Computed values

crystal & symmetry & case & theory & remark & volume [Å³/atom] & observed \\
\hline
orthorhombic HfZrCoNi & Amm2 & +2% biaxial strain in the (001) plane & HSE06 & - & 16.2 & - \\
orthorhombic Ba₂SrO₃ & Cmcm & at 1.5 GPa & PET-OMat-S (machine-learned potential) & - & 19.7 & - \\
monoclinic Mo₃S₃Se₂Te & Cm & +1.5% biaxial strain in the (001) plane & r²SCAN+D3(BJ) & - & 20.5 & - \\
V2Ir3Sn & P4/mmm & - & r²SCAN & - & 14.8 & - \\
trigonal CaCo₂O₆ & P-31m & +1.5% uniaxial strain along [11-20] & r²SCAN & - & 11.2 & - \\
trigonal Zr₂SSeTe₂ & P3m1 & -1% uniaxial strain along [11-20] & vdW-DF3-opt2 & - & 26.7 & - \\
Be2SSe & P-4m2 & - & PET-OMat-S+D3(BJ) (machine-learned potential) & - & 15.3 & - \\
hexagonal NaBeAs & P-6m2 & - & r²SCAN & - & 19.0 & NaBeAs (P63/mmc): volume 18.85 Å³/atom (diffraction) \\
orthorhombic InGa₂AlAs₄ & Amm2 & - & PBEsol & - & 24.0 & - \\
cubic zirconium nitride & - & -2.4% uniaxial strain along [001] & HSEsol & - & 11.5 & unstrained ZrN (Fm-3m): volume 11.99 Å³/atom (diffraction) \\
tetragonal CaVMnP₂ & I-4m2 & - & MACE-MPA-0 (machine-learned potential) & doubtful: it relaxed to a cell whose proportions differ from the given one's by over 8% & 16.6 & - \\
orthorhombic ordered CdSe₀.₂Te₀.₈ & Imm2 & - & PBEsol & - & 32.9 & - \\